Calculated properties

[DFT (r2SCAN)] AlCoRuNb (P4mm, #99): DOS within ~0.2 eV of EF = 0.669 states/eV per atom, average electron speed at the Fermi level = 3.076 10⁵ m/s
[DFT (r2SCAN)] AlSrGe (11-20) (P-6m2, #187), thickness t = 8.6 Å: ⟨dNN⟩ = 2.761 Å, slab thickness d between the centres of the outermost atoms = 6.848 Å, shortest nearest-neighbor distance = 2.446 Å
[PET-OMat-S (machine-learned potential)] 3C-AlN (110), thickness t = 6.2 Å: surface formation energy = 2.26 J m-2
[rVV10] CrO3 (Ama2, #40), nitrogen incorporated on the oxygen sublattice (N_O) (site 3 of 3), 1 out of 24 (remark: doubtful): calculated largest gap near EF = 1.127 eV; vs experimental value: undoped CrO3 (Ama2): optical gap = 2.0 eV (crystalline)
[DFT (LDA)] CrBr3 (R-3): mh* (harmonic average over directions) = 2.683 m_0, largest on-site spin moment = 2.774 Bohr magnetons; vs experimental value: ordered moment = 2.74 μB (for Cr, extrapolated to 0 K, by neutron diffraction, on a powder)
[DFT (LDA)] karrooite (MgTi2O5) (Cmcm), (001) surface, 10.1 Å film: IP = 6.44 eV
[DFT-PBEsol] NiPdCo2 (110) (Pmmm, #47), thickness t = 8.3 Å: net spin moment = 1.17 μB per atom
[DFT-PBE] IrCoCu2Al4 (Cmm2), Fe substituting for Co, 1 in 4: DOS within ~0.4 eV of EF = 0.133 states/eV per atom
[DFT-PBEsol] C11b Al2Fe, silver incorporated on the iron sublattice (Ag_Fe), 11.1% Ag doping: net spin magnetic moment per cell = 0.954 Bohr magnetons, largest on-site spin moment = 0.284 Bohr magnetons
[DFT-PBEsol] WN (P3m1, #156), neutral boron in an interstitial position (B_i), (0001)-oriented, in-plane biaxial strain of +1%, supercell size 36 atoms: maximum host-atom displacement = 0.759 Å
[DFT-PBE] Fe3Ge (Pm-3m), (111) surface, 4.2 Å film: net spin moment = 1.70 μB per atom
[r2SCAN+SOC] Ti2ZrHfSi8 (Cm, #8), neutral interstitial hafnium (Hf_i), 24-atom cell, chemical potentials of the pure elements (remark: doubtful: it includes the strain energy of another functional's geometry): defect formation energy = 4.20 eV
[PET-OMat-S (machine-learned potential)] Al3Cu (P-3m1, #164), cadmium incorporated on the aluminum sublattice (Cd_Al) (next to 9 Al and 3 Cu), 1 out of 27: substitution energy E_sub = 0.59 eV
[DFT-PBEsol] W (110) (Im-3m, #229), thickness t = 13.5 Å: DOS within ~0.2 eV of EF = 0.616 states/eV per atom
[LAK] Zr2TiHfO8 (I-42m, #121), neutral interstitial oxygen (O_i), 24-atom supercell: calculated largest gap near EF = 3.692 eV, calculated gap between the highest occupied and lowest unoccupied levels = 3.692 eV
[DFT-PBE] NiFe (C2/m), (100) surface, 12.4 Å film: workfunction = 4.85 eV